We ran LDA on orthorhombic VNCl [Cmmm] (at 4 GPa) and found that its D(E) averaged from about 0.2 eV below to about 0.2 eV above E$_F$ is 0.504 states/eV per atom, its spin polarization near E$_F$ is 42.15 % and its largest on-site spin moment is 0.676 μ_B. We ran LDA on IrRh [P4/mmm] (-1.5% biaxial strain in the (001) plane) and found that its D(E) averaged from about 0.2 eV below to about 0.2 eV above E$_F$ is 1.135 states/eV per atom and its Fermi-surface average of v$_F$ is 6.017 10⁵ m/s. When tetragonal Ag$_2$SnPbI$_6$ [P4/m] is calculated with PBE (remark: doubtful), the D(E) averaged from about 0.2 eV below to about 0.2 eV above E$_F$ is 0.012 states/eV per atom. We ran PBE on PdCoO$_2$ delafossite (remark: doubtful) and found that its D(E) averaged from about 0.2 eV below to about 0.2 eV above E$_F$ is 0.143 states/eV per atom. We ran LDA on fcc Ag (remark: doubtful) and found that its D(E) averaged from about 0.2 eV below to about 0.2 eV above E$_F$ is 0.252 states/eV per atom. We ran r2SCAN+rVV10 on TaSiC2 [R3m] and found that its D(E) averaged from about 0.2 eV below to about 0.2 eV above E$_F$ is 0.364 states/eV per atom and its Fermi-surface average of v$_F$ is 3.759 10⁵ m/s. When trigonal NbMoSe$_2$S$_2$ [P3m1] is calculated with SCAN, the D(E) averaged from about 0.2 eV below to about 0.2 eV above E$_F$ is 0.451 states/eV per atom. When hexagonal Ag$_3$Cu$_2$In [P$\bar{6}$m2] (-1.5% biaxial strain in the (0001) plane) is calculated with PBE (remark: doubtful), the D(E) averaged from about 0.2 eV below to about 0.2 eV above E$_F$ is 0.244 states/eV per atom and the E$_{strain}$ is 4.362 meV per atom. We ran rev-vdW-DF2 on rhombohedral Hf$_4$WSi$_5$ [R$\bar{3}$m] (remark: doubtful) and found that its D(E) averaged from about 0.2 eV below to about 0.2 eV above E$_F$ is 0.262 states/eV per atom. When stannite Cu$_2$MnSnS$_4$ (-0.75% biaxial strain in the (001) plane) is calculated with PBEsol, the D(E) averaged from about 0.2 eV below to about 0.2 eV above E$_F$ is 0.162 states/eV per atom, the spin polarization near E$_F$ is 26.74 %, the largest on-site spin moment is 3.759 μ_B, the E$_{strain}$ is 0.548 meV per atom and the mean biaxial stress (tension positive) is -0.603 GPa. As measured, unstrained Cu2MnSnS4 (I-42m) has an ordered moment of 4.28 μB (single crystal, for Mn, 2 K, single-crystal neutron diffraction). When C15 ZrCr2 [Fd-3m] is calculated with LDA, the D(E) averaged from about 0.2 eV below to about 0.2 eV above E$_F$ is 0.668 states/eV per atom. We ran PBE on Mg2CdPb [F-43m] (on the lattice of Li2CdPb) and found that its D(E) averaged from about 0.2 eV below to about 0.2 eV above E$_F$ is 0.368 states/eV per atom. We ran r2SCAN on trigonal Ge$_2$C [P3m1] and found that its D(E) averaged from about 0.2 eV below to about 0.2 eV above E$_F$ is 0.141 states/eV per atom. When PdNiBi2 [P-3m1] is calculated with WC, the D(E) averaged from about 0.2 eV below to about 0.2 eV above E$_F$ is 0.607 states/eV per atom and the Fermi-surface average of v$_F$ is 6.432 10⁵ m/s. When tetragonal V$_4$Zn$_5$ [I4/mmm] is calculated with WC, the D(E) averaged from about 0.2 eV below to about 0.2 eV above E$_F$ is 0.693 states/eV per atom. When gamma-Nb$_4$N$_3$ (-3.6% biaxial strain in the (001) plane, other dimensions held) is calculated with PBEsol, the D(E) averaged from about 0.2 eV below to about 0.2 eV above E$_F$ is 0.371 states/eV per atom, the E$_{strain}$ is 85.14 meV per atom and the mean biaxial stress (tension positive) is -35.67 GPa.